DFT results

Crystal & Symmetry & Case & experiment & Method & Remark & Result \\
\hline
InSe & Pnnm & - & InSe (R3m): band gap 1.22 eV (modulated reflectance at room temperature) & PBEsol & doubtful & computed largest E$_g$ near the Fermi energy 0.387 eV; computed highest occupied to lowest unoccupied eigenvalue gap 0.387 eV \\
Ge$_2$O$_8$PbSi & C2, monoclinic & N substitutional on O (site 4 of 4), 6.25% N & - & PBE+D3 & - & total magnetization of the cell 1 μB; highest spin moment of any atom 1.000 μB \\
CoNiSi$_2$ & Pmc2$_1$, orthorhombic & (1 1 0) surface plane, 8.2 Å film & - & MACE-MPA-0 (machine-learned potential) & - & surface energy 1.72 J/m² \\
InGa4AlN6 & Cm & C substituting for N (site 3 of 4), 1 in 18 & - & PBE & doubtful: the moment doesn't fit the electron count, so bands are partly filled on this k-mesh & computed largest E$_g$ near the Fermi energy 1.190 eV; computed highest occupied to lowest unoccupied eigenvalue gap 0.000 eV \\
calcite-type BInO$_3$ & - & - & a = 4.822, c = 15.438 Å (296 K, diffraction) & PBE & - & cell length a 4.896 Å; cell parameter along the c axis 15.74 Å; density 5.294 g/cm3; average nearest-neighbor distance 1.550 Å; mean In–neighbor distance (6 nearest neighbors) 2.201 Å \\
ordered Hg$_{0.5}$Zn$_{0.5}$Se & P6$_3$mc, hexagonal & - & - & Stillinger-Weber (force field) & - & lowest optical phonon frequency at Γ (imaginary shown as negative) 31.12 1/cm \\
rutile GeO2 & P42/mnm & - & static permittivity 14.5 (single crystal, in the basal plane, infrared reflectance) & PBE & doubtful & total (electronic + ionic) dielectric constant 15.4 \\
Ru3Sb & Pm-3m & (111) surface, 4.5 Å film & - & r2SCAN & - & density of states within about 0.2 eV of the Fermi energy 1.500 states/eV per atom \\
CeO$_3$Sr & P3m1, trigonal & - & - & HSE06 & - & computed min. direct gap 3.548 eV \\
Cu & - & thin film exposing the (0001) face, about 10 Å thick, with Co for the outermost Cu & - & PBEsol & - & magnetic moment per atom 0.67 Bohr magnetons per atom \\
Br$_6$MgSn$_2$ & P$\bar{3}$1m, trigonal & neutral Br vacancy, 27-atom cell, from the pure elements & - & SevenNet-l3i5+D3(BJ) (machine-learned potential) & - & energy of formation 2.17 eV \\
AgAu$_2$ & Immm, orthorhombic & (0 1 0) surface plane, 10.2 Å film & - & WC & - & WF 4.85 eV \\
Cd$_3$Hg$_3$S$_3$SeTe$_2$ & P31m, trigonal & - & - & HSE06 & doubtful: it includes the strain energy of another functional's geometry & alloy formation enthalpy from the P3m1 parent compounds CdHgSSe and CdHgSTe -0.720 meV/atom \\
AsNb & I4$_1$md, tetragonal & (1 1 0) surface plane, 6.1 Å film & - & PBEsol & - & average nearest-neighbor distance 2.543 Å; film thickness t from the outermost nuclear positions 5.002 Å; smallest interatomic separation 2.441 Å \\
C$_2$CrMo$_3$N$_2$ & P$\bar{6}$m2, hexagonal & (11$\bar{2}$0) surface plane, 7.1 Å film & - & PBE & doubtful: it includes the strain energy of another functional's geometry & surface energy 2.73 J/m² \\
Al$_3$C$_3$In & P$\bar{6}$m2, hexagonal & P substitutional on C (4-fold site), 1 in 12 & - & PBEsol & - & density of states within about 0.4 eV of the Fermi energy 0.238 states/eV per atom \\
monoclinic InGaO3 & C2/m & (100) surface, 12.7 Å film & - & LDA & - & ionisation energy 7.07 eV \\
α-ClCs & Pm$\bar{3}$m, cubic & neutral F in an interstitial position, 32-atom cell, Cl-rich & - & r2SCAN+rVV10 & - & energy of formation -0.58 eV \\
MgO$_6$Sr$_2$W & I4/m, tetragonal & (1 0 0) surface plane, 8.4 Å film & - & PBE & - & electron affinity 3.39 eV \\
RhCo & P-6m2 & (11-20) surface, 5.3 Å film & - & PBE & - & average nearest-neighbor distance 2.468 Å; film thickness t from the outermost nuclear positions 4.030 Å; smallest interatomic separation 2.413 Å \\
GeS$_2$ & - & neutral Ge vacancy in a sheet, 36-atom cell & - & PBE & - & total magnetization of the cell 4 μB; highest spin moment of any atom 0.330 μB \\
cubic Ag$_2$O & - & (1 1 1) surface plane, 8.1 Å film & bulk Ag2O (Pn-3m): band gap 1.2 eV (300 K) & LDA & - & computed min. direct gap 0.552 eV \\
Ti5Ge3 & P63/mcm & neutral H interstitial, 32-atom cell & - & optB88-vdW & - & density of states within about 0.4 eV of the Fermi energy 0.798 states/eV per atom \\
CaNiH3 & R-3m & Mg substituting for Ca, 1 in 7 & - & SevenNet-l3i5 (machine-learned potential) & - & energy of substitution 1.41 eV \\
B20 MnSi & P2$_1$3, cubic & (0 0 1) surface plane, 6.7 Å film & - & SevenNet-0 (machine-learned potential) & - & surface energy 1.84 J/m² \\
CuPt-ordered Ga2PAs & R3m & (11-20) surface, 6.0 Å film & - & PBE & - & electron affinity 4.78 eV \\
Al2SeS & P-6m2 & Zn substituting for Al (next to 1 Al and 3 S), 1 in 16 & - & PBE+D3(BJ) & - & energy of substitution 1.12 eV \\
Co$_3$O$_6$Pd$_2$Pt & - & thin film exposing the (100) face, about 13 Å thick (on the ordered crystal's own axes), with Se for the outermost O & - & PBE+U & - & density of states within about 0.2 eV of the Fermi energy 0.218 states/eV per atom \\
C$_3$NbSi$_2$ & P3m1, trigonal & (11$\bar{2}$0) surface plane, 4.7 Å film & - & MACE-MPA-0 (machine-learned potential) & - & surface energy 2.01 J/m² \\
FePdSn$_4$ & I422, tetragonal & - & - & PBEsol & - & density 9.127 g/cm3; average nearest-neighbor distance 2.787 Å; cell length a 6.450 Å; cell parameter along the c axis 5.571 Å; mean Sn–neighbor distance (15 nearest neighbors) 3.210 Å \\
Ag$_2$Mg & Immm, orthorhombic & (0 0 1) surface plane, 17.7 Å film & - & PBE+SOC & doubtful: it includes the strain energy of another functional's geometry & surface energy 1.12 J/m² \\
ordered Mg$_{0.5}$Cd$_{0.5}$S & Cm, monoclinic & - & - & PBEsol & - & cell length a 7.057 Å; unit-cell edge length b 4.075 Å; cell parameter along the c axis 6.574 Å; density 3.528 g/cm3; average nearest-neighbor distance 2.469 Å; mean S–neighbor distance (4 nearest neighbors) 2.486 Å \\